C14 ZrMn2, spins ferromagnetic by rev-vdW-DF2 => magnetic moment per atom 0.3 μB/atom
AgGaS2 (P3m1) by PBEsol => atomic volume 18 Å³/atom; vs lab value: AgGaS2 (I-42d): volume 21.30 Å³/atom (diffraction)